Benchmark for CdI2-type MgBr2 (P-3m1)

Density: calculated: vdW-DF3-opt2 3.87 g/cm³; r2SCAN+rVV10 3.85 g/cm³; PBE+D3(BJ) 3.874 g/cm³; HSE06+D3 3.99 g/cm³ | experiment: 3.722 g/cm³; 3.72 g/cm³ (given as specific gravity); 3.7 g/cm³ (298 K); 3.855 g/cm³ (calculated X-ray density)
Band gap: calculated: PBE 4.38 eV; PBE+D3(BJ) 4.38 eV; HSE06 5.58 eV; GW (G0W0 from PBE) 6.44 eV; LDA (VWN) 4.03 eV; HSE06+D3 5.63 eV; PBEsol 4.24 eV; r2SCAN 5.09 eV; PBE+D2 4.37 eV; PBE+D3 4.31 eV; PBEsol+D3 4.42 eV; PBE0@PBE 6.30 eV; r2SCAN+rVV10 5.14 eV; LDA 4.04 eV | experiment: 8.2 eV
Cohesive energy: calculated: r2SCAN+rVV10 3.29 eV/atom | experiment: 222.9 kcal/mol, or 3.222 eV per atom; 214 kcal/mol, or 3.093 eV per atom (298 K)
Lattice constant c: calculated: PBE+D3(BJ) 6.264 Å | experiment: 6.269 Å (hexagonal); 6.202 Å (hexagonal); 6.26 Å (powder X-ray diffraction); 6.294 Å (CdI2 type)
Formation energy: calculated: HSE06+D3 -1.674 eV/atom; LDA -1.888 eV/atom; r2SCAN+rVV10 -1.713 eV/atom; PBEsol+D3(BJ) -1.907 eV/atom; PET-OMAD-S+D3(BJ) (machine-learned potential) -1.773 eV/atom; PBE+D3(BJ) -1.747 eV/atom; r2SCAN+D3(BJ) -1.908 eV/atom; vdW-DF3-opt2 -1.539 eV/atom; SevenNet-0+D3(BJ) (machine-learned potential) -1.757 eV/atom | experiment: -517 kJ/mol, or -1.79 eV/atom (formation enthalpy, trigonal); -524.3 kJ/mol, or -1.811 eV/atom (formation enthalpy, hexagonal, 298 K)
Lattice constant a: calculated: PBE+D3(BJ) 3.814 Å | experiment: 3.818 Å (hexagonal); 3.81 Å (powder X-ray diffraction)